DFT results

| Formula | Symmetry | System | Theory | Result | expt. |
|---|---|---|---|---|---|
| SrPd | Cmcm | - | r2SCAN meta-GGA | E_f -0.61 eV atom⁻¹ | - |
| RhPtO4 | Cmmm | [010] axis strained uniaxially by -0.75% | DFT (PBEsol) | mean atomic volume 10.5 Å^3/atom | - |
| ordered Ba0.5Sr0.5TiO3 | P4/mmm | [001] axis strained uniaxially by +3% | DFT (PBEsol) | electron band mass 0.56 m_e | - |
| ordered In0.5Al0.25Ga0.25P0.75As0.25 | Pmm2 | pressurized to 3 GPa | DFT (PBE) | unit-cell edge length a 4.032 Å; b 8.042 Å; unit cell dimension c 5.721 Å; ρ_calc 4.423 g cm⁻³; average distance from each atom to its closest neighbor 2.425 Å; shortest In–neighbor distance in the first coordination shell 2.521 Å | - |
| Fe3CoNi2 | Pmmm | pressurized to 5 GPa | DFT (PBEsol) | total magnetic moment per atom 1.75 μ_B/atom | - |
| Ta3W2C5 | R-3m | ε_biax = +3% in the (0001) plane, all other strains zero | DFT (PBEsol) | calculated electronic band gap 0.00 eV | - |
| MnGaSe2I | P2/m | - | r2SCAN meta-GGA | unit-cell edge length a 4.633 Å; b 3.731 Å; unit cell dimension c 8.036 Å; ρ_calc 4.981 g cm⁻³; average distance from each atom to its closest neighbor 2.610 Å; ∠(a, c) of the conventional cell 100.5 degrees | - |
| TaMoSe2Te2 | P3m1 | +2.4% biaxial strain in the (0001) plane | rev-vdW-DF2 | (0001) out-of-plane strain -1.086 % | - |
| PdPtNi2 | P4mm | in the CoPtNi2 lattice | DFT (PBE) | c-axis Drude plasma frequency 5.463 eV; product of resistivity and electron mean free path, averaged over directions 6.380 10⁻¹⁶ Ω m²; basal-plane resistivity scaling figure of merit (ρ_0λ) 5.739 10⁻¹⁶ Ω m²; ρλ along the c-axis 8.217 10⁻¹⁶ Ω m² | - |
| lithium iodide | Fm-3m | - | DFT (PBEsol) | mean atomic volume 25.7 Å^3/atom | volume 27.00 Å³/atom (diffraction) |
| tetragonal tungsten silicide | - | [001] axis strained uniaxially by -1.2% | PET-MAD-S 1.6 (machine-learned potential) | mean atomic volume 13.2 Å^3/atom | unstrained WSi2 (I4/mmm): volume 13.48 Å³/atom (diffraction) |
| ordered Ge0.5Si2.5N4 | Pm | - | MS2 | electron band mass 0.43 m_e | - |